First-principles data

compound; symmetry; case; theory; remark; volume [Å³/atom]; observed
Sr5Si3; I4/mcm; -; PET-OMat-S (machine-learned potential); -; 32.5; volume 32.17 Å³/atom (298 K, diffraction)
AlB2-type TiB₂; -; P = 12 GPa; DFT (PBE); -; 8.2; TiB2 (P6/mmm) at ambient pressure: volume 8.59 Å³/atom (diffraction)
CdO; P4₂/mnm, tetragonal; -; PET-OMat-S (machine-learned potential); -; 17.9; CdO (Fm-3m): volume 12.94 Å³/atom (diffraction)
fcc Pt; -; P = 3 GPa; DFT (PBE); -; 15.4; Pt (Fm-3m) at ambient pressure: volume 15.09 Å³/atom (diffraction)
Na₃GaF₆; Fm-3m, cubic; -; SevenNet-0 (machine-learned potential); -; 13.8; -
Ga₄PAs₂Sb; R3m, rhombohedral; +1% isotropic strain within the (0001) plane; DFT (PBEsol); -; 23.8; -
vysotskite (PdS); P4₂/m, tetragonal; -; DFT (PBE); -; 17.6; volume 17.07 Å³/atom (diffraction)
ZnB₄Sn; Pmmm, orthorhombic; -; rev-vdW-DF2; -; 11.1; -
cubic Laves phase LaAl2; Fd-3m; -; r2SCAN+SOC; -; 22.4; -
In₄Al₃GaO₁₂; R3, rhombohedral; -; r2SCAN+D3(BJ); -; 10.3; -
La₂MgSnO₆; P4/mmm, tetragonal; -; DFT (PBEsol); -; 12.6; -
WC-type TaN; -; -2% isotropic strain within the (0001) plane; DFT (PBE); -; 10.4; unstrained TaN (P-6m2): volume 10.78 Å³/atom (diffraction)
ZnI₂; R-3m, rhombohedral; -; vdW-DF2; -; 36.1; -
NaCuS; P4/nmm, tetragonal; +3% isotropic strain within the (001) plane; DFT-LDA; -; 16.2; -
Sn₂Ge₃SSe₄; Cm, monoclinic; +1% isotropic strain within the (001) plane; DFT (PBEsol); -; 23.6; -
MnFeNi₂; Pmmm, orthorhombic; -3.6% [001] uniaxial strain; PET-OMat-S (machine-learned potential); -; 11.4; -
SiGe; C2/c, monoclinic; P = 2 GPa; GFN1-xTB (tight binding); -; 22.6; -
Sn₄S₅Se₃; Pm, monoclinic; Pm ordered phase, 46% dissimilar pairs; r2SCAN+D3(BJ); -; 24.3; -
SnGeSi₂O₈; C2/m, monoclinic; -; DFT (PBEsol); -; 9.3; -
MnFeCo₃Pd₃; P4mm, tetragonal; -; MACE-MPA-0 (machine-learned potential); -; 13.4; -
CrMoN2; P-3m1; +1.2% biaxial strain in the (0001) plane; DFT (PBE); doubtful; 9.3; -
Pb2CdTe3; P-3m1; -; MACE-MPA-0 (machine-learned potential); -; 33.0; -
Gd₃Co₆Ge₂; Im-3m, cubic; -; PBE+U; -; 15.9; -
AuCu3-type YTl₃; Pm-3m, cubic; -; r2SCAN meta-GGA; -; 26.3; volume 25.63 Å³/atom (diffraction)
HfSnO4; Cmmm; +3% biaxial strain in the (001) plane; DFT (PBE); -; 13.2; -
TiNbNi₃Al₃; R3m, rhombohedral; -; PET-OMat-S (machine-learned potential); -; 13.8; -
AlN; F-43m, cubic; -1.6% isotropic strain within the (001) plane; PET-OMAD-S+D3(BJ) (machine-learned potential); -; 10.2; unstrained AlN (P63mc): volume 10.43 Å³/atom (diffraction)
LiOH; P4/nmm, tetragonal; -0.75% [100] uniaxial strain; MACE-MPA-0+D3(BJ) (machine-learned potential); -; 8.9; unstrained LiOH (P4/nmm): volume 9.08 Å³/atom (diffraction)
ZrSi₃C₂Ge₂; Cm, monoclinic; -; DFT (PBE); -; 15.2; -
GaAl2N3; P-3m1; -; DFT (PBE); -; 8.9; -
LaB₂; I4/mmm, tetragonal; -; DFT (PBEsol); -; 18.1; -
Li4YNbN4; P2/m; -; PET-OMat-S (machine-learned potential); -; 10.5; -